Computed values

| Compound | Space group | System | Method | V/N [Å³ per atom] | lab value |
|---|---|---|---|---|---|
| In5NP2As2 | R3m | -0.8% biaxial strain in the (0001) plane | r²SCAN+SOC | 24.4 | - |
| aluminum nitride AlN | F-43m | -0.5% axial strain in the [111] direction | PBEsol | 10.5 | unstrained AlN (P63mc): volume 10.43 Å³/atom (diffraction) |
| molybdenum ruthenium silicide MoRuSi | I4mm | - | r²SCAN+D3(BJ)-ATM | 13.4 | - |
| CdHg2ZnTe4 | P-4m2 | -2% biaxial strain in the (110) plane | Stillinger-Weber (force field) | 31.8 | - |